First-principles data

compound & symmetry & system & measured & theory & remark & result \\
\hline
HgMoO$_{4}$ (mercuric molybdate) & C2/c & ε_[100] = +1.6%, uniaxial & - & r2SCAN0 & - & theoretical smallest direct gap 4.713 eV \\
Rh1 Ti2 & I4/mmm & ε_[001] = -3%, uniaxial & - & AM05 & - & lowest optical phonon at the zone centre (negative if imaginary) 181.9 cm⁻¹ \\
F6 Fe1 Sc1 & R$\bar{3}$ & at the lattice parameters of FeAuF$_{6}$ & - & r2SCANh & - & magnetic moment 0.62 μB per atom \\
As1 Fe1 Sb1 & Pmn2$_{1}$ & - & - & HSE & - & theoretical band gap 1.06 eV \\
Ag4SnIn & P4/mmm & - & - & r²SCAN & - & lowest optical phonon at the zone centre (negative if imaginary) 50.21 cm⁻¹ \\
Zr2C & R-3m & - & - & GGA-PBEsol & without LO-TO splitting & highest zone-center phonon 575 cm⁻¹ \\
Ag1 Cu1 Fr2 S4 Ti1 & C222 & - & - & SCAN+rVV10 & - & theoretical band gap 1.79 eV \\
KLiSO$_{4}$ (potassium lithium sulphate) & F$\bar{4}$3m & - & KLiSO4 (P63): volume 14.12 Å³/atom (diffraction) & vdW-DF2 & - & volume 16.5 Å³ per atom \\
AgGaI4 & I-4 & - & - & LDA & - & theoretical band gap 2.19 eV \\
Cu4 La1 Si4 Sr1 & Cmmm & - & - & LDA & - & formation energy -0.53 eV per atom \\
Ca1 Cu1 Zn1 & Imma & - & - & N12 & - & theoretical band gap 0.00 eV \\
Li2SiF6 & P-31m & - & - & r2SCAN+rVV10 & - & electron effective mass 0.69 electron masses \\
H3 Na2 Rb1 & Immm & ε_[001] = +0.75%, uniaxial & - & mBEEF & - & volume 19.1 Å³ per atom \\
Bi2 Cd2 Mg1 & P$\bar{3}$m1 & - & - & MACE-MPA-0 (machine-learned potential) & - & volume 29.4 Å³ per atom \\
ordered Sc$_{0.25}$Ga$_{0.25}$Al$_{0.5}$N & P3m1 & ε_[0001] = +1%, uniaxial & - & PET-OMat-S (machine-learned potential) & - & mean lattice thermal conductivity at 300 K 66.66 W/(m K); lattice thermal conductivity across the c axis at 300 K 84.44 W/(m K); lattice thermal conductivity along the c axis at 300 K 31.09 W/(m K); mean lattice thermal conductivity at 300 K with a single isotope of each element 68.07 W/(m K) \\
YAl3O6 & R3 & +0.75% uniaxial strain along [0001] & - & r²SCAN & - & volume 9.6 Å³ per atom \\
zinc-blende cadmium monosulfide & - & +1% (111) biaxial strain & - & WC & - & energy relative to the unstrained cell 1.489 meV/atom; mean in-plane stress, positive in tension 0.980 GPa \\
Cs1 H1 O1 & Cmc2$_{1}$ & - & - & MACE-MPA-0 (machine-learned potential) & - & volume 20.3 Å³ per atom \\
W2VMo & Fm-3m & - & - & r²SCAN & - & formation energy -0.08 eV per atom \\
NaCl-type magnesium telluride & - & - & MgTe (phase not stated): band gap 3.5 eV (approximate value) & evGW0@r2SCAN & - & theoretical band gap 1.50 eV \\
PtSe & R3m & - & - & r²SCAN & without LO-TO splitting & highest zone-center phonon 236 cm⁻¹ \\
Au1 Cl2 K1 & R$\bar{3}$m & - & - & HSE & - & volume 39.3 Å³ per atom \\
C1 N1 Ta1 Zr1 & P6$_{3}$mc & at the lattice parameters of TaNbCN & - & HSE & - & density of states within about 0.2 eV of the Fermi level 0.204 states/eV per atom \\
Co1 Ni8 & I4/mmm & - & - & GGA-PBEsol & - & formation energy -0.01 eV per atom \\
O1 Sc3 & P6$_{3}$/mcm & - & - & GGA-PBEsol & without LO-TO splitting & highest zone-center phonon 551 cm⁻¹ \\
Ti2SiGeO8 & I-4m2 & on the lattice of Sn2SiGeO8 & - & B3PW91 & - & theoretical smallest direct gap 4.120 eV \\
Ta2GaGe & R3m & - & - & PET-OMAD-S (machine-learned potential) & without LO-TO splitting & highest zone-center phonon 260 cm⁻¹ \\
Ba1 Cd1 Pb1 & P6$_{3}$/mmc & - & - & GGA-PBEsol & - & lowest optical phonon at the zone centre (negative if imaginary) -52.23 cm⁻¹ \\
In1 Mg2 O6 Sb1 & R3 & - & - & DSH & - & theoretical smallest direct gap 5.592 eV \\
Hf2 N2 Se1 & P6$_{3}$/mmc & - & - & PET-OMAD-S (machine-learned potential) & - & volume 14.6 Å³ per atom \\
Ag5 In1 & P$\bar{6}$2m & - & - & r²SCAN & - & density of states within about 0.2 eV of the Fermi level 0.259 states/eV per atom; shear modulus (Hill average) 25.76 GPa; Young's modulus (Hill average) 71.01 GPa; elastic constant C11 136.6 GPa; elastic constant C12 89.42 GPa; elastic constant C13 66.44 GPa \\
Ag3 Cu2 & Fmmm & - & - & BEEF-vdW & - & theoretical band gap 0.00 eV \\